Simulation summary

According to OFR2, HfVSi (P4/nmm) has a mean atomic volume of 15.6 Å3/atom. According to MACE-MPA-0 (machine-learned potential), CaMgLa$_2$ (Fm$\bar{3}$m) has a mean atomic volume of 34.2 Å3/atom. According to r²SCAN+D3(BJ)-ATM, ZrHfAlC (P$\bar{3}$m1) (lattice parameters set to ZrNbAlC values) has a DOS within ~0.2 eV of E$_F$ of 0.314 states/eV per atom. According to HISS, YCd$_2$BiO$_6$ (R3) has a calculated smallest valence-to-conduction band gap at the same k-point of 3.734 eV, a hole conductivity effective mass (directional harmonic mean) of 3.343 m_0, a Voigt–Reuss–Hill shear modulus of 67.49 GPa, an E$_{VRH}$ of 177.6 GPa, a C$_{11}$ of 277.1 GPa and a C$_{12}$ of 140.1 GPa. At the r2SCAN level, Ta$_2$Zr$_2$GeSi (P4mm) shows a mean atomic volume of 17.9 Å3/atom. According to SevenNet-l3i5 (machine-learned potential), YScLu$_4$Ta$_2$O$_{14}$ (C2/m) has an enthalpy of formation of -3.40 eV atom⁻¹. According to SG4, Nb3MoW (Cmcm) has a calculated E$_g$ of 0.00 eV. According to vdW-DF2, Zn$_4$GeSe$_5$ (I4) has a calculated smallest valence-to-conduction band gap at the same k-point of 0.932 eV. At the HISS level, SnC (Cm) shows a DOS within ~0.4 eV of E$_F$ of 0.068 states/eV per atom. At the r2SCAN level, Mg$_3$SnS$_4$ (P4/mmm) shows a DOS within ~0.2 eV of E$_F$ of 0.018 states/eV per atom. According to MACE-MPA-0 (machine-learned potential), Ag$_2$HgSiSeTe$_3$ (Cm) has a lowest optical phonon frequency at Γ (imaginary shown as negative) of 20.95 cm⁻¹. At the PBEsol level, InGa$_4$P$_4$Sb (R3m) shows a mean atomic volume of 22.6 Å3/atom. According to HSE12s, Nb2Fe (P-3m1) has a calculated E$_g$ of 0.00 eV. At the SevenNet-0 (machine-learned potential) level, BaErB$_2$O$_6$ (R$\bar{3}$) shows a B$_0$ of 64 GPa. According to r2SCAN, Ga2SbBi (P-4m2) has a mean atomic volume of 30.4 Å3/atom. At the r2SCAN level, Sn$_4$GeTe$_5$ (R$\bar{3}$m) (remark: doubtful: the gap is so narrow that the bands may be crossed or inverted) shows a calculated E$_g$ of 0.14 eV. According to PBEsol, Ru$_3$Zn (P4/mmm) (lattice parameters set to Co$_3$Zn values) has a DOS within ~0.2 eV of E$_F$ of 0.821 states/eV per atom and an average electron speed at the Fermi level of 5.079 10⁵ m/s. According to AM05, PdPt2Sn4 (Cm) has a DOS within ~0.4 eV of E$_F$ of 0.352 states/eV per atom. At the r²SCAN+D3(BJ) level, K$_2$SrSnS$_4$ (I$\bar{4}$2m) (ε$_{biax}$ = -4.5% in the (001) plane, all other strains zero) (remark: without LO-TO splitting) shows a highest phonon wavenumber at q = 0 (without LO–TO splitting) of 342 cm⁻¹. At the LDA level, BeCd$_3$Te$_3$Se (R3m) shows a calculated E$_g$ of 0.86 eV. According to PET-OMAD-S (machine-learned potential), RbKCd$_2$As$_2$ (P$\bar{3}$m1) has a lowest optical phonon frequency at Γ (imaginary shown as negative) of 38.86 cm⁻¹. According to PBEsol+D3(BJ), NaRbBi$_2$Se$_4$ (C2) (lattice parameters set to NaRbBi$_2$S$_4$ values) has a calculated E$_g$ of 0.53 eV. According to r2SCAN, ScNbO$_4$ (Cmc2$_1$) has a D$_{calc}$ of 4.408 g/cc, a nearest-neighbor distance averaged over all atoms of 1.933 Å, a cell parameter a of 3.689 Å, a unit cell dimension b of 15.84 Å, a c-axis length of 5.205 Å and an average Sc-site bond length (9 nearest neighbors) of 2.490 Å. Experiment gives ZnO (P63mc) a highest zone-centre phonon of 552 cm⁻¹ (the silent B1 mode, at 10 K, by inelastic neutron scattering, on a single crystal). At the rigid-ion Morse (force field) level, rock-salt ZnO (Fm-3m) (remark: without LO-TO splitting) shows a highest phonon wavenumber at q = 0 (without LO–TO splitting) of 332 cm⁻¹.